crystal  space group  case  theory  result  measured
BiMgF7  Imma, #74  -  r²SCAN  average discharge voltage to a 1.5 V cutoff vs. Li metal 3.99 V; Li storage capacity down to 1.5 V 366 mAh/g; volumetric change when discharged against lithium to a 1.5 V cut-off 1 %  -
InAlSnCl6  Pna21, #33  -  r²SCAN  volume 30.5 Å3/atom  -
CmTa4C5  C2/m  -  r²SCAN  volume 12.0 Å3/atom  -
KBBF (potassium fluoroboratoberyllate)  R32, #155  -  the Bethe-Salpeter equation (on r²SCAN's bands)  S_1 exciton binding energy (BSE) 1.416 eV; energy offset ΔE of the lowest optically bright exciton from the lowest singlet state 650 meV; singlet–triplet energy gap ΔE_ST 556.3 meV  -
LuNi2Ge2  I4/mmm  -  r²SCAN  volume 15.4 Å3/atom  -
BiB3O6 (BIBO)  R3, #146  -  DD-r²SCANH with spin-orbit coupling  computed energy band gap 5.07 eV  BiB3O6 (C2): band gap 4.55 eV (single crystal)
LaRe2Si2C  P4/mmm  no spin  r²SCAN  mass density 10.22 g/cm^3; E_coh 6.41 eV atom⁻¹; density of states at the Fermi energy 0.73 per eV per atom  -
HfVAl  R-3m, #166  non-spin-polarized  r²SCAN  volume 16.8 Å3/atom  -
Hf3Co2In4  P-6, #174  -  r²SCAN  mass density 10.99 g/cm^3; energy above the convex hull of competing phases 102 meV per atom; E_coh 4.46 eV atom⁻¹; density of states at the Fermi energy 0.43 per eV per atom  -
KNaFeSi4O10  P-1, #2  -  r²SCAN+U  ΔE_f -2.80 eV atom⁻¹  -
CaLa2TiO6  P21/c, #14  -  PBE  ΔE_f -3.28 eV atom⁻¹  -
PdCuBe2  P4/mmm, #123  -  r²SCAN  mass density 7.50 g/cm^3; E_coh 4.21 eV atom⁻¹; density of states at the Fermi energy 0.255 per eV per atom  -